DFT results

| Crystal | Space group | Functional | Volume [Å³/atom] | observed |
|---|---|---|---|---|
| B2 NiAl | - | DFT-PBE | 12 | volume = 11.96 Å³/atom (diffraction) |
| LiH2OBr | #63 | DFT-PBEsol | 12 | volume = 12.80 Å³/atom (diffraction) |
| Ga2AlPAs2 | #119 | DFT-PBEsol | 22 | - |
| La2O3 | #164 | DFT (r2SCAN) | 16 | La2O3 (Ia-3): volume = 18.62 Å³/atom (diffraction) |